Computed values

[GGA-PBE] ordered InP0.5As0.5 (P-4m2): lowest optical-branch frequency at the BZ center (negative for an imaginary mode) = 47.80 cm-1
[DFT-LDA] SnGeS2 (Pmn21): calculated electronic band gap = 0.74 eV
[GGA-PBE] Hf1 Se6 Sn1 Zr1, 2D sheet, +3% equibiaxial in-plane strain: EA = 5.37 eV
[SevenNet-l3i5 (machine-learned potential)] Au1 Ni1 Sn8 (C222), +2% biaxial strain in (001), no Poisson relaxation: E_strained − E_unstrained = 5.506 meV/atom, average in-plane stress (tensile positive) = 1.640 GPa
[GGA-PBEsol] Mo2 Ta2 W1 (C2/m), (001) biaxial strain, ε = +1.5%: density of states within about 0.2 eV of the Fermi energy = 0.497 states/eV per atom, E_strained − E_unstrained = 7.768 meV/atom, average in-plane stress (tensile positive) = 5.269 GPa
[PET-MAD-S 1.6 (machine-learned potential)] Al1 As1 Ga1 Sb1 (P3m1), (0001) biaxial strain, ε = -1.5%: V/N = 25.5 Å3/atom
[MACE-MPA-0 (machine-learned potential)] Nb5 O12 (C2), (100) biaxial strain, ε = +0.8% (remark: doubtful: it relaxed to a cell whose proportions differ from the given one's by over 8%): E_strained − E_unstrained = 0.441 meV/atom, average in-plane stress (tensile positive) = 0.519 GPa
[GGA-PBEsol] Ge1 Nb2 Si3 Ta2 (Pm), (001) biaxial strain, ε = +0.75%: density of states within about 0.2 eV of the Fermi energy = 0.419 states/eV per atom, E_strained − E_unstrained = 1.044 meV/atom, average in-plane stress (tensile positive) = 1.315 GPa
[GGA-PBE] lead oxymolybdate (Pb2MoO5) (C2/m): V/N = 18.6 Å3/atom [lab value: volume = 17.19 Å³/atom (293 K, diffraction)]
[DFT-LDA] ZrTiO4 (I-4m2): V/N = 12.5 Å3/atom
[GGA-PBE] Cd2 Hg1 Mg1 Se4 (Pmm2), uniaxial strain ε = +1.5% along [010]: calculated Eg^dir = 0.442 eV
[GGA-PBEsol] CoAg (Pm-3m): formation enthalpy = 0.55 eV per atom
[r2SCAN meta-GGA] Ir2 Pd1 Pt1 Si4 (Pm), (001) biaxial strain, ε = -1.6%: unit-cell parameter a = 5.379 Å, b lattice parameter = 3.470 Å, unit-cell parameter c = 6.150 Å, ρ = 11.55 g cm⁻³, mean NN distance = 2.403 Å, minimum distance from Pt to its nearest neighbors = 2.434 Å
[GGA-PBE] tungsten telluride (WTe2), 2D sheet: electron effective mass = 0.32 m_e
[GGA-PBEsol] Ta3AlC2 MAX phase, (0001) biaxial strain, ε = +1%: density of states within about 0.4 eV of the Fermi energy = 0.226 states/eV per atom, E_strained − E_unstrained = 4.008 meV/atom, average in-plane stress (tensile positive) = 4.728 GPa
[GGA-PBE] RbAlSiO4 (P63), -1.5% uniaxial strain along [11-20]: unit-cell parameter a = 5.332 Å, unit-cell parameter c = 8.914 Å, ρ = 3.124 g cm⁻³, mean NN distance = 1.858 Å, minimum distance from O to its nearest neighbors = 1.636 Å, maximum distance from O to its first-shell neighbors = 1.761 Å [lab value: unstrained RbAlSiO4 (Pna21): density = 3.14 g/cm³]
[GGA-PBEsol] Cu2 H6 Li1 (P321), at the lattice parameters of LiAg2H6: density of states within about 0.2 eV of the Fermi energy = 0.120 states/eV per atom
[PET-OMat-S (machine-learned potential)] Mg6AgSb (Amm2) (remark: without LO-TO splitting): maximum zone-center phonon frequency (no LO-TO splitting) = 259 cm-1
[rev-vdW-DF2] gallium(III) nitride (GaN) (P63/mmc): stiffness matrix element C11 = 335.3 GPa, stiffness matrix element C12 = 214.9 GPa, stiffness matrix element C13 = 1.55 GPa, stiffness matrix element C33 = 20.08 GPa, stiffness matrix element C44 = -2.40 GPa
[GGA-PBE] Al3 As1 P2 (P3m1), at the lattice parameters of Ga3P2As: calculated Eg^dir = 2.445 eV
[PBE+D3] bismuth antimonide (BiSb) (Fm-3m): formation enthalpy = 0.04 eV per atom
[LAK] Cd1 Fe1 O4 Sr2 (I4/mmm): largest on-site spin moment = 3.488 μB
[SevenNet-l3i5 (machine-learned potential)] Ag1 Cu2 Ni1 (R3m): Hill-averaged shear modulus GH = 36.17 GPa, VRH Young's modulus = 99.79 GPa, stiffness matrix element C11 = 217.8 GPa, stiffness matrix element C12 = 118.8 GPa, stiffness matrix element C13 = 95.71 GPa, stiffness matrix element C33 = 194.0 GPa
[DFT-LDA] magnesium metaniobate (MgNb2O6) (P42/mnm) (remark: doubtful: it includes the strain energy of another functional's geometry): E − E(P-421m ordering) = -12.38 meV/atom